When GdLaO<sub>2</sub> (I4<sub>1</sub>/amd, #141) is calculated with r2SCAN, the density is 8.63 g/cm³, the energy above competing phases is 113 meV/atom, the cohesive energy is 6.39 eV/atom and the states at Fermi level is 0.45 per eV per atom.

When the (10-10) surface of Ti3PbC2 (P63/mmc) is calculated with r2SCAN, the work function is 3.7 eV.

When the H<sub>i</sub> defect in Ge<sub>3</sub>SnTe<sub>4</sub> (R3m, #160) is calculated with a hydrogen-like model (on r²SCAN+rVV10's band mass) (remark: a hydrogen-like estimate), the defect's deepest level, from the nearer band edge is 0.00 eV and the defect's acceptor level, above the valence-band top is 0.00 eV.

We ran r2SCAN on hexagonal antiperovskite Ba3SbN (P63/mmc) and found that its volume is 33 Å³/atom.

We ran r2SCAN on Tb3Ni6Ge2 (Im-3m) and found that its density is 9.48 g/cm³, its energy above competing phases is 30 meV/atom and its states at Fermi level is 0.30 per eV per atom.

When Al<sub>15</sub>As<sub>8</sub>Bi<sub>8</sub>Mo (C2, #5) is calculated with r²SCAN+rVV10, the density is 5.35 g/cm³, the energy above competing phases is 186 meV/atom and the cohesive energy is 3.51 eV/atom.

We ran r²SCAN+rVV10 on CuRuO4 (Pnc2) and found that its bulk modulus is 202 GPa.

When the (110) facet of tetragonal AgGaS<sub>2</sub> is calculated with r2SCAN, the ionization energy is 6.2 eV.

When Cu<sub>2</sub>NiZn<sub>5</sub> (I4/mmm, #139) is calculated with r²SCAN+rVV10, the elongation of the equilibrium shape is 1, the flatness of the equilibrium shape is 1.01, the mean surface energy of the equilibrium shape is 1.536 J/m², the formation energy of a 5 nm particle is 0.014 eV per atom and the sphericity of the equilibrium shape is 0.94.

We ran an optimally tuned hybrid (PBE-based) on alpha-Nd<sub>2</sub>S<sub>3</sub> (remark: 4f levels left out) and found that its calculated excess of the least direct gap over the band gap, by the optimally tuned hybrid is 0.00 eV, its tuned share of exact exchange at short range is 29.1 % and its spread of the Wannier function that it's tuned on is 2.62 Å².

We ran r2SCAN on Pb2(PO4)I (P21/c) and found that its net magnetic moment is 0.0 μB/atom.

When CaY3Ag4 (P4/mmm) is calculated with r2SCAN, the bulk modulus is 63 GPa.

When CsMnP (P4/nmm) is calculated with r²SCAN+rVV10, the largest atomic moment is 3.88 μB, the magnetisation is 0.00 T and the lead of parallel spins over the best other order is -465 meV per magnetic atom. Experimentally, it has an ordered moment of 3.55 μB (powder, for Mn, 5 K, neutron diffraction).

When Ga<sub>5</sub>Gd<sub>3</sub>O<sub>12</sub> (Ia-3d, #230) is calculated with BEEF-vdW, the calculated band gap is 3.2 eV. As measured, it has a band gap of 5.7 eV (garnet, 298 K).

When HoNiGa2(010) (Cmcm) (NSP calculation) is calculated with r2SCAN, the work function is 3.0 eV.

We ran r²SCANh on MnGeN2 (Pna21) and found that its calculated least direct gap is 2.99 eV, its density is 5.45 g/cm³ and its energy above competing phases is -117 meV/atom. In experiments on MnGeN2 (Pna21), the density is 5.15 g/cm³ (MgGeN2 type, orthorhombic, hydrostatic displacement in CCl4).

We ran r2SCAN on AgCdGaTe<sub>3</sub> (Cm, #8) and found that its volume is 32 Å³/atom.

When HNaS (P2<sub>1</sub>/m, #11) is calculated with r²SCAN+rVV10, the density is 1.87 g/cm³, the energy above competing phases is -96 meV/atom and the cohesive energy is 3.00 eV/atom. In experiments on HNaS (R-3m), the density is 1.79 g/cm³ (298 K).

We ran r²SCAN+rVV10 on CoHg<sub>8</sub>Te<sub>12</sub>Zn<sub>3</sub> (P1, #1) and found that its volume is 32 Å³/atom.

We ran r²SCAN+U on 21R hexagonal perovskite Ba<sub>7</sub>Ca<sub>2</sub>Mn<sub>5</sub>O<sub>20</sub> and found that its formation energy is -2.6 eV/atom.

We ran r2SCAN on SnTa (Immm, #71) and found that its density is 12.37 g/cm³, its energy above competing phases is 305 meV/atom, its cohesive energy is 5.36 eV/atom and its states at Fermi level is 0.47 per eV per atom.

We ran the study of a defect (r²SCAN, against HSE06's band edges) on the V<sub>N</sub> defect in MgN<sub>2</sub>Zr (I4<sub>1</sub>/amd, #141) and found that its defect's formation energy in mid-gap, under the growth that favours it is -0.64 eV.

We ran r²SCAN+U on F<sub>24</sub>MnTi<sub>7</sub> (P-1, #2) and found that its formation energy is -3.6 eV/atom.

When TlLaMo2O8 (I-4) is calculated with HSE06, the formation energy is -2.2 eV/atom.